* Mg$_{15}$Ti$_{16}$RuO$_{48}$ in R3: DFT (r2SCAN) shear modulus 88 GPa, Young's modulus (Y) 226 GPa
* La4Ni3O8 in I4/mmm: r²SCAN+U shear modulus 60 GPa, Young's modulus (Y) 159 GPa
* La3Zn3Ge2SbO14 in P321: DFT (r2SCAN) shear modulus 39 GPa, Young's modulus (Y) 105 GPa
* ZrOs$_2$Si$_2$ in I4/mmm: DFT (r2SCAN) shear modulus 93 GPa, Young's modulus (Y) 244 GPa
* Na$_2$SbAsTe$_4$ in P2/m: r²SCAN+rVV10 shear modulus 21 GPa, Young's modulus (Y) 53 GPa
* Sc$_3$Zr$_3$In$_2$ in R$\bar{3}$m: DFT (r2SCAN) shear modulus 42 GPa, Young's modulus (Y) 108 GPa
* SrRh4Si3 in P4/mmm: DFT (r2SCAN) shear modulus 65 GPa, Young's modulus (Y) 161 GPa
* Sc8ThN9 in I4/mmm: DFT-PBEsol shear modulus 136 GPa, Young's modulus (Y) 332 GPa
* BaDyAgSe3 in Cmcm: DFT (r2SCAN) shear modulus 25 GPa, Young's modulus (Y) 63 GPa
* ZrRuTe in Pnma: DFT (r2SCAN) shear modulus 67 GPa, Young's modulus (Y) 176 GPa
* HfSb2 in Cmcm: r²SCAN+rVV10 shear modulus 34 GPa, Young's modulus (Y) 87 GPa
* Ti$_8$Re$_2$Os$_7$Si$_2$ in I4/mmm: DFT (r2SCAN) shear modulus 154 GPa, Young's modulus (Y) 386 GPa
* BiZr$_9$Te$_{17}$ in P3m1: DFT (r2SCAN) shear modulus 15 GPa, Young's modulus (Y) 36 GPa
* tetragonal Na$_3$SbS$_4$ in P$\bar{4}$2$_1$c: r²SCAN+rVV10 shear modulus 11 GPa, Young's modulus (Y) 28 GPa
* M-YTaO$_4$: DFT (r2SCAN) shear modulus 78 GPa, Young's modulus (Y) 202 GPa [observed: YTaO4 (P2/c): Young's modulus 182 GPa (film, nanoindentation)]
* W$_3$BC in Cmcm: DFT (r2SCAN) shear modulus 173 GPa, Young's modulus (Y) 447 GPa